[r²SCAN+rVV10] NaC2H3N4·2H2O (P-1): density = 1.66 g/cm³, energy above competing phases = 114 meV/atom, cohesive energy = 4.17 eV/atom
[r²SCAN+DMFT at 600 K with a fixed double counting] Fe1 Sb2 Zr6 (P6̄2m, No. 189): magnetic ions' share of the states at the poorer edge of the gap by DMFT, taken as 0 if there is no gap or a wide band sets it = 0.00 %, mean lasting moment of the Fe atoms by DMFT = 0.40 μB
[the RPA on the rivals' mixture (on r²SCAN's orbitals)] Sb1 Se2 (C2/m, No. 12): energy above the rivals' mixture by the RPA = -6 meV per atom
[r²SCAN+rVV10] ordered ZnTe₀.₅Se₀.₅ (R3m, No. 160), (112̄0)-oriented surface: ionization energy = 5.53 eV
[DFT (r2SCAN)] Ba2 F6 Mg1 (I4/mmm, No. 139): density = 5.14 g/cm³, energy above competing phases = 7 meV/atom, cohesive energy = 5.30 eV/atom
[DFT-PBEsol] Al1 C3 Ta4 (P6₃/mmc, No. 194), compare: mixture: volume in PBEsol = 12.61 Å³ per atom, formation energy in PBEsol = -0.650 eV per atom; vs measured: volume 12.64 Å³/atom (293 K, diffraction)
[hybrid DFT (HSE06)] chalcopyrite-type LiPN₂: net moment = 0.00 μB/atom
[r²SCAN+U] Cr1 Na1 O6 Si2 (C2/c, No. 15): energy of formation = -2.83 eV/atom
[DFT (r2SCAN)] Al1 C3 Th3 (P4/mmm, No. 123): volume = 19.0 Å³/atom
[DFT (r2SCAN)] Ba4 Br1 H1 N2 (R3̄m, No. 166): bulk modulus = 38 GPa
[DFT (r2SCAN)] Ga2 Ir1 O6 (P4₂/mnm, No. 136): net moment = 0.00 μB/atom
[PBEsol+DMFT at 600 K with a fixed double counting, paramagnetic] Ni3 P2 Zr1 (C2/m, No. 12): paramagnet's gap by DMFT = 0.0 eV, mass enhancement by DMFT = 1.20, electronic heat capacity coefficient γ by DMFT, per formula unit = 8.1 mJ/(mol K²), largest instantaneous local moment along one axis by DMFT = 0.99 μB, paramagnet's largest lasting local moment along one axis by DMFT = 0.07 μB
[DFT (r2SCAN)] Al1 Gd3 O6 (Cmc2₁, No. 36), (1 1 0)-oriented surface: surface energy = 1.07 J/m2
[DFT (r2SCAN)] Co5 Ga2 Mn1 (I4/mmm, No. 139): density = 8.74 g/cm³, energy above competing phases = 28 meV/atom, cohesive energy = 4.21 eV/atom, states at Fermi level = 0.27 per eV per atom
[DFT (r2SCAN)] ordered Mn₅Ge₁.₅Si₁.₅ (P6̄2m, No. 189): density = 6.65 g/cm³, energy above competing phases = 13 meV/atom, cohesive energy = 3.89 eV/atom, states at Fermi level = 0.37 per eV per atom
[DFT (r2SCAN)] Na4 O4 V1 (P1̄, No. 2): gain of a spin spiral over the lowest collinear order = 0.0 meV per magnetic atom, angle from collinear of the spiral's nearest spins that turn = 0.00 °, twist of the spin spiral = 0 ° per nm
[DFT (r2SCAN)] paraelectric K₂SeO₄, (1 1 1)-oriented surface: surface energy = 0.33 J/m2
[r²SCAN+rVV10] pyrite-type MgTe₂: theoretical band gap = 1.34 eV
[DFT (r2SCAN)] delafossite AgScO2 (R-3m): relative energy of the chalcopyrite form = 247 meV per atom
[r²SCAN+rVV10] elpasolite Cs2LiLaBr6 (Fm-3m): shear modulus = 11 GPa, Young's modulus = 27 GPa
[the RPA on formation and cohesion (on r²SCAN's orbitals)] Bi4 Ti5 (I4/m, No. 87): cohesive energy by the RPA = 3.86 eV per atom
[r²SCAN+U] Fe1 O1 (P1̄, No. 2): density = 5.83 g/cm³, energy above competing phases = 19 meV/atom; vs measured: Fe1 O1 (wuestite, Fm-3m): density 6 g/cm³
[LAK] chalcopyrite MgSiP2 (I-42d): energy of formation = -0.54 eV/atom
[PBEsol+DMFT at 600 K with a fixed double counting] Fe9 Ge2 Zn1 (P3̄m1, No. 164), double counting: fixed, bands: pbesol, kelvin: 600: magnetic ions' share of the states at the poorer edge of the gap by DMFT, taken as 0 if there is no gap or a wide band sets it = 0.00 %, mean lasting moment of the Fe atoms by DMFT = 1.53 μB
[r²SCAN+U] MnFe3O5 (Cmcm): shear modulus = 64 GPa, Young's modulus = 172 GPa
[DFT (r2SCAN)] B3 Mn2 (Cmcm, No. 63): volume = 8.2 Å³/atom
[DFT (r2SCAN)] Sc2GeO2 (I4/mmm): density = 4.08 g/cm³, energy above competing phases = 249 meV/atom, cohesive energy = 6.08 eV/atom, states at Fermi level = 0.24 per eV per atom
[derived from DFT (r²SCAN)] bixbyite Lu₂O₃: band gap of the r2SCAN run from which G0W0 starts = 4.10 eV
[hybrid DFT (HSE06)] ordered Mg₀.₂₅Zn₀.₇₅S (P4̄3m, No. 215): energy of formation = -1.11 eV/atom
[hybrid DFT (HSE06)] Li3 O4 Pa1 (I4/mmm, No. 139): theoretical band gap = 5.01 eV
[DFT (r2SCAN)] B2 ScRu (Pm-3m): volume = 16.3 Å³/atom; vs measured: volume 16.43 Å³/atom (diffraction)
[DFT (r2SCAN)] Au1 Ca1 P1 (P6₃/mmc, No. 194): theoretical band gap = 0.00 eV